Compound, Space group, Case, Theory, Remark, Result, expt.
bixbyite Ga2O3, -, at a pressure of 6 GPa, HSE, -, calculated E_gap 4.6 eV, Ga2O3 (phase not stated) at ambient pressure: band gap 4.6 eV (probably optical gap)
GaPOS3, P1, -2.4% uniaxial strain along [001], r²SCAN, -, longest S bond length in the first coordination shell 2.284 angstrom; mean strain normal to the load axis 0.449 %, -
Na3LuCl6, R3, -, GGA-PBEsol, -, effective mass of electrons 0.40 mₑ, -
Nb4Ta3, I4/mmm, -, WC, -, density of states N(E) averaged over approximately EF ± 0.2 eV 1.515 states/eV per atom, -
scheelite-type VScO4, -, under biaxial strain of -1.5% in the (001) plane, GGA-PBEsol, -, frequency of the lowest Γ-point optical mode (negative values denote imaginary frequencies) 168.6 1/cm; mean electronic dielectric constant ε∞ 6.125; long-wavelength index of refraction (isotropic average) 2.475; birefringence (ne − no) -0.173, -
NiS, Fm-3m, -, GGA-PBEsol, -, density of states N(E) averaged over approximately EF ± 0.2 eV 0.656 states/eV per atom; ⟨vF⟩ 6.916 10⁵ m/s; arithmetic mean of the Voigt and Reuss shear moduli 54.41 GPa; Young's modulus (Voigt–Reuss–Hill average) 146.4 GPa; ΔE relative to R3m 155.5 meV/atom; νH 0.345, -
wurtzite-kesterite ZnCu2SiS4, -, under biaxial strain of +2.4% in the (100) plane, GGA-PBEsol, without LO-TO splitting, ω_max(Γ) 488 1/cm, -
Zn2SrO3, Immm, -, RPA@r2SCAN, -, E_f -2.1 eV/atom, -
Ga4PAsSb2, Pmm2, -, PET-OMat-S (machine-learned potential), -, E_f -0.2 eV/atom, -
Nb2B3, Imm2, using the W2B3 cell parameters, MS2, -, density of states N(E) averaged over approximately EF ± 0.2 eV 0.414 states/eV per atom, -
Na2LiTaS4, P-42m, -, PET-OMat-S (machine-learned potential), -, volume per atom 37 A^3/atom, -
Co6Ru2FeLa3, C2/m, -, HSE12, -, calculated E_gap 0.0 eV, -
BeTe, Fm-3m, -, OFR2, -, density of states N(E) averaged over approximately EF ± 0.2 eV 0.308 states/eV per atom; ⟨vF⟩ 6.541 10⁵ m/s; ΔE relative to the ZB phase 501.7 meV/atom, -
Sr3SiO5, P-43m, using the Ba3SiO5 cell parameters, M05, -, calculated min. direct gap 5.176 eV, -
CdCl2, P-3m1, -, HSE06+D3(BJ), -, calculated E_gap 5.0 eV, "CdCl2 (phase not stated): band gap 6.7 eV (35 K, approximate, onset of interband transition above exciton peak, reflectance)"
Cd2Be2STe3, Pmm2, -, MS-PBEl, -, volume per atom 26 A^3/atom, -
Sn2Fe, Fmmm, -, PBEsol+SOC, -, density of states N(E) averaged over approximately EF ± 0.4 eV 0.545 states/eV per atom; maximum local spin moment 1.658 μB; magnitude of the largest atomic orbital magnetic moment 0.050 μB, "Sn2Fe (I4/mcm): ordered moment 1.7 μB (for Fe, 5 K, magnetic structure in MAGNDATA)"
K3YNb2O8, P-3m1, -, AM05, -, calculated min. direct gap 4.312 eV, -
Nb3TaAsP3, Pmm2, -, PET-OMat-S (machine-learned potential), -, arithmetic mean of the Voigt and Reuss shear moduli 102.3 GPa; Young's modulus (Voigt–Reuss–Hill average) 258.8 GPa; νH 0.266; longitudinal sound speed in the polycrystalline material 6.375 km/s; isotropic aggregate VS 3.602 km/s; elastic Debye temperature θD 468.3 K, -
corundum-type V2O3, R-3c, +2.4% axial strain along [0001] at fixed cross-section, GGA-PBEsol, doubtful, frequency of the lowest Γ-point optical mode (negative values denote imaginary frequencies) 225.5 1/cm, -
cubic antiperovskite K3OBr, -, -, WC, -, calculated min. direct gap 0.995 eV, -
Cu2In4Ni, I4/mmm, -, r²SCAN, -, density ρ 8.548 g cm⁻³; avg. NN distance rNN 2.730 angstrom; lattice parameter a 6.261 angstrom; unit cell dimension c 6.394 angstrom; mean In-site bond distance (CN = 10) 2.890 angstrom, -
BeRb2Cs2AsP, R3m, -, BEEF-vdW, -, "hole conductivity effective mass (directional harmonic mean) 1.603 mₑ; arithmetic mean of the Voigt and Reuss shear moduli 5.28 GPa; Young's modulus (Voigt–Reuss–Hill average) 13.94 GPa; highest zone-center phonon frequency of the computed cell 791.8 1/cm; E_mix (ref. Cs2Rb2BeP2 and Cs2Rb2BeAs2, both R-3m) 0.436 meV/atom; νH 0.321", -
Au3Sr, R-3m, -, GGA-PBEsol, without LO-TO splitting, ω_max(Γ) 142 1/cm, -
Cr2PbI6, C2/m, -, rVV10, -, calculated E_gap 0.0 eV, -
WSi2, Fmmm, -, vdW-DF3-opt1, -, density of states N(E) averaged over approximately EF ± 0.4 eV 0.131 states/eV per atom, -
Ti4N3, Cmmm, -, PET-OMAD-S (machine-learned potential), without LO-TO splitting, ω_max(Γ) 647 1/cm, -
CdBe2Se2Te, Cmc2_1, -, r2SCAN-L, -, E_f -0.7 eV/atom, -
In4Ga2P5As, P3m1, -, SCAN0, -, calculated min. direct gap 1.739 eV, -
ordered RuGa0.5Al0.5, Fm-3m, -, HSE, -, density of states N(E) averaged over approximately EF ± 0.2 eV 0.643 states/eV per atom; ⟨vF⟩ 6.238 10⁵ m/s, -
Ti4CP2N, P-3m1, -, r²SCAN, -, density ρ 4.689 g cm⁻³; avg. NN distance rNN 2.240 angstrom; lattice parameter a 3.174 angstrom; unit cell dimension c 11.34 angstrom; mean P-site bond distance (CN = 12) 2.836 angstrom, -
Ir3Cu, Cmmm, -2.4% uniaxial strain parallel to [100], optB88-vdW, -, calculated E_gap 0.0 eV, -